Calculated properties

Crystal & Symmetry & Case & experiment & Functional & Remark & E_vac − EF [eV] \\
\hline
graphite (carbon) & P6_3/mmc, no. 194 & 2D sheet, 2-layer slab & C (graphene, P63/mmc): work function = 4.5 eV (monolayer, UPS) & MS2 & doubtful & 4.1 \\